Calculated properties

AgAlS2 [P3m1] (-1% uniaxial strain along [11-20]) was studied in HSE06, where its volume equals 18.3 Å³/atom. As measured, unstrained AgAlS2 (P3m1) has a volume of 18.14 Å³/atom (diffraction). FePdAl2 [P4/mmm] was studied in r2SCAN, where its volume equals 12.7 Å³/atom.